Simulation summary

Crystal	Symmetry	Case	experiment	Method	Remark	Result
As2 Fe2 Ni1 O8	P21/c, No. 14	-	-	DFT (r2SCAN)	-	maximum local spin moment 3.650 μB
indium gallium phosphide In2GaP3	Imm2, No. 44	uniaxially strained by -1.6% along [001]	-	PET-OMat-S (machine-learned potential)	-	strain energy per atom 1.238 meV atom⁻¹; σ (uniaxial, tension positive) -0.985 GPa
lutetium oxide chloride (LuOCl)	P4/nmm, No. 129	-	-	r2SCAN+rVV10	doubtful	hole conductivity effective mass (directional harmonic mean) 1.073 m_e
tantalum tungsten carbide TaWC	P3m1, No. 156	with the lattice vectors of TaNbC	-	DFT (PBEsol)	-	bulk resistivity × MFP, c direction 10.18 10⁻¹⁶ Ω m²
potassium sodium silver selenide K2Na3Ag3Se4	Cm, No. 8	+2% equibiaxial strain in (001), other strain components zero	-	DFT (PBE)	-	strain energy per atom 3.212 meV atom⁻¹; mean biaxial stress (tension positive) 0.942 GPa
tellurium-I	-	(10-10) plane strained biaxially by +0.75%	-	DFT (PBEsol)	-	strain energy per atom 0.753 meV atom⁻¹; mean biaxial stress (tension positive) 0.483 GPa
aluminum gallium phosphide Al5GaP6	P31m, No. 157	(0001) plane strained biaxially by +1.6%	-	DFT (PBEsol)	-	strain energy per atom 6.044 meV atom⁻¹; mean biaxial stress (tension positive) 2.890 GPa
Ba2 Cl1 Cu1 O2	R-3m, No. 166	(0001) plane strained biaxially by -1%	-	DFT (PBEsol)	-	lowest optical phonon frequency at Γ (imaginary shown as negative) 43.38 cm⁻¹; ⟨ε∞⟩ 3.815; orientationally averaged refractive index in the long-wavelength limit 1.953; signed birefringence (nε − nω) -0.090
lithium lead nitride LiPbN	P42/mmc, No. 131	external pressure of 4.5 GPa	-	r2SCAN+rVV10	-	density of states within about 0.2 eV of the Fermi energy 0.217 states/eV per atom
quartz-type germanium oxide	-	-	formation enthalpy -132.6 kcal/mol (hexagonal)	DFT (PBEsol)	-	ΔHf -1.66 eV/atom
NaCl-type tin monotelluride	-	-	shear modulus 20.8 GPa (isotropic average of measured elastic constants), Young's modulus 51.2 GPa (ultrasonic pulse echo), C11 112.5 GPa (298 K), C12 2.1 GPa (298 K), C44 11.72 GPa (298 K), Poisson's ratio 0.267 (isotropic average of measured elastic constants)	DFT (PBE)	-	shear modulus (VRH average) 26.73 GPa; E_Hill 66.32 GPa; stiffness matrix element C11 118.7 GPa; stiffness matrix element C12 4.63 GPa; stiffness matrix element C44 15.21 GPa; ν (Hill average) 0.241
CaCu5-type YCu5	-	(0001) plane strained biaxially by -0.5%	-	DFT (PBEsol)	-	strain energy per atom 0.596 meV atom⁻¹; mean biaxial stress (tension positive) -0.997 GPa
Al2 C1 S1	R-3m, No. 166	-	-	DFT (PBE)	-	calculated band gap 0.00 eV
AlSb	F-43m	-4.5% biaxial strain in the (001) plane, other dimensions held	unstrained AlSb (F-43m): band gap 1.65 eV (indirect)	GW (G₀W₀@PBE)	-	calculated band gap 1.33 eV
indium lead sulfide InPbS	R-3m, No. 166	external pressure of 1 GPa	-	rev-vdW-DF2	-	density of states within about 0.2 eV of the Fermi energy 0.560 states/eV per atom
cesium platinum carbide Cs2PtC2	P-3m1, No. 164	-	-	DFT (r2SCAN)	-	calculated band gap 1.37 eV